Computed values

1. AgCrSeTe (R3m), at 8 GPa: PBEsol volume 20.7 Å³ per atom
2. AgRbO (P4/nmm, tetragonal): PBE+D3(BJ) mean electron effective mass 0.68 electron masses
3. GeO2 (I41/amd): SevenNet-l3i5 (machine-learned potential) volume 10.9 Å³ per atom [expt.: GeO2 (P42/mnm): volume = 9.22 Å³/atom (diffraction)]
4. GeSi₃C (R3m, rhombohedral), (0001)-plane biaxial strain: +2.4%: PBE lattice constant a 3.694 Å, lattice constant c 44.78 Å, density 3.180 g/cm³, mean distance to the nearest neighbour 2.153 Å, shortest distance from Si to its first shell of neighbours 1.911 Å, longest distance from Si to its first shell of neighbours 2.431 Å
5. Bi2TeI (R-3m), +1.5% biaxial strain in the (0001) plane: PBE+D3(BJ) strain normal to the (0001) plane -1.875 %
6. CoPt₂Fe (Pmmm, orthorhombic): PBEsol (remark: without LO-TO splitting) highest zone-center phonon frequency 238 cm⁻¹
7. Ga3Zn (Pm-3m): r²SCAN+rVV10 density of states within about 0.2 eV of the Fermi level 0.281 states/eV per atom, mean Fermi velocity 16.82 10⁵ m/s
8. Al₄YN₅ (C2/m, monoclinic): PBEsol static dielectric constant 31.5
9. Bi₃LiNa₂S₆ (P2/m, monoclinic): PET-MAD-S 1.6 (machine-learned potential) shear modulus (Hill average) 33.63 GPa, Young's modulus (Hill average) 85.56 GPa, Poisson's ratio (Hill average) 0.272, longitudinal speed of sound in a polycrystal 4.461 km/s, transverse speed of sound in a polycrystal 2.496 km/s, elastic Debye temperature 293.6 K
10. rock-salt CaTe (Fm-3m): HSE06 calculated band gap 2.26 eV [expt.: optical gap = 4.1 eV]
11. Sc₃InO₆ (R3, rhombohedral): RPBE calculated band gap 3.96 eV
12. Li7TaO6 (R3), +4.5% uniaxial strain along [0001], other dimensions held: PET-MAD-S 1.6 (machine-learned potential) energy relative to the unstrained cell 10.09 meV/atom, uniaxial stress, positive in tension 7.388 GPa
13. cubic scandium dodecaboride, (110)-plane biaxial strain: -2.25%: PET-MAD-S 1.6 (machine-learned potential) energy relative to the unstrained cell 14.04 meV/atom, mean in-plane stress, positive in tension -13.46 GPa
14. CuAgPd₂ (Fm3̄m, cubic): WC (remark: doubtful) density of states within about 0.2 eV of the Fermi level 0.538 states/eV per atom
15. Cs3SbAsBr9 (P3m1): PBE mean electron effective mass 0.44 electron masses
16. FeMgGeO₄ (Pnma, orthorhombic): PBE+U largest spin moment on one atom 3.750 μB
17. In2Ga2AlN5 (I-4m2): PET-OMAD-S (machine-learned potential) energy relative to the Imm2 order 2.564 meV/atom
18. SnPBr (P3m1, trigonal): LDA hole mass (harmonic mean over directions) 0.577 m_e
19. A15 IrTi₃, (111)-plane biaxial strain: -2%: MACE-MPA-0 (machine-learned potential) energy relative to the unstrained cell 8.406 meV/atom, mean in-plane stress, positive in tension -4.729 GPa
20. Sn₆PdAu₅ (P3̄m1, trigonal): SevenNet-0 (machine-learned potential) lowest optical phonon at the zone centre (negative if imaginary) 19.07 cm⁻¹
21. Al₂CuNiRu (I4mm, tetragonal): MACE-MPA-0 (machine-learned potential) formation energy -0.29 eV per atom
22. Fe₂BiLi₃O₆ (C2/m, monoclinic): r²SCAN largest spin moment on one atom 4.060 μB
23. Ga2Te2S, sheet, on the lattice of In2Te2S: HSEsol calculated band gap 0.00 eV
24. VNb₃C₂ (P3m1, trigonal), under +3% shear between [11̄00] and [112̄0]: PBE (remark: doubtful: the k-mesh, or the interpolation on it, may be too coarse) lowest optical phonon at the zone centre (negative if imaginary) 63.07 cm⁻¹